DFT results

crystal & symmetry & case & theory & remark & result & observed \\
\hline
Ga2AlBP4 & R3m & - & PET-OMat-S (machine-learned potential) & - & volume 18.5 Å³ per atom & - \\
MnFe4B2Si & I4/mcm & - & DFT-PBE & - & volume 9.8 Å³ per atom & - \\
GaB3N2P2 & Imm2 & - & r²SCAN+rVV10 & doubtful: it includes the strain energy of another functional's geometry & formation energy -0.15 eV per atom & - \\
HfZrS4 & P-3m1 & -0.8% uniaxial strain along [1-100] & PBE+D3(BJ) & - & calculated band gap 0.69 eV & - \\
GePbCSn & #156 & - & PET-OMAD-S (machine-learned potential) & - & lowest optical phonon at the zone centre (negative if imaginary) 36.24 cm⁻¹ & - \\
copper & - & (001)-plane biaxial strain: -0.8% & MEAM (force field) & - & volume 11.7 Å³ per atom & unstrained Cu (Fm-3m): volume = 11.60 Å³/atom (diffraction) \\
WMoS$_{3}$Se & #156 & (0001)-plane biaxial strain: +2% & PBE+D3(BJ) & doubtful & electron effective mass 0.61 electron masses & - \\
lead cadmium tin telluride Pb$_{2}$CdSn$_{2}$Te$_{5}$ & #99 & - & DFT-r2SCAN & - & formation energy -0.18 eV per atom & - \\
hexagonal WVS4 & P-6m2, #187 & -1.5% isotropic strain within the (10-10) plane & PBE+D3(BJ) & - & magnetic moment 0.11 μB per atom & - \\
scandium aluminate & #140 & - & DFT-PBE & - & calculated band gap 2.82 eV & - \\
aluminum arsenide & - & -1.5% [111] uniaxial strain & HSE06@PBE & - & calculated band gap 1.97 eV & unstrained AlAs (F-43m): band gap = 2.16 eV (approximate) \\
Ta$_{2}$V$_{2}$CN$_{3}$ & #187 & - & DFT-PBE & - & calculated band gap 0.00 eV & - \\
WMoS$_{2}$Se$_{2}$ & #164 & +1% [1-100] uniaxial strain, lateral dimensions fixed & r²SCAN+D3(BJ) & - & calculated smallest direct gap 1.333 eV & WMoS2Se2 (alloy, P63/mmc): optical gap = 1.74 eV (nanostructure, UV-Vis absorbance) \\
NaCuHfSe3 & Pnma & +3.6% uniaxial strain along [001], other dimensions held & DFT-PBEsol & - & energy relative to the unstrained cell 8.032 meV/atom; uniaxial stress, positive in tension 3.278 GPa & - \\
SrCaAl4Si4 & P2/m & -3% biaxial strain in the (001) plane & DFT-PBE & - & lattice constant a 7.000 Å; lattice constant b 4.068 Å; lattice constant c 7.387 Å; density 2.747 g/cm³; mean distance to the nearest neighbour 2.585 Å; shortest distance from Al to its first shell of neighbours 2.461 Å & - \\
tantalum niobium vanadium carbide TaNb$_{2}$VC$_{2}$ & #8 & - & DFT-PBE & - & formation energy -0.53 eV per atom & - \\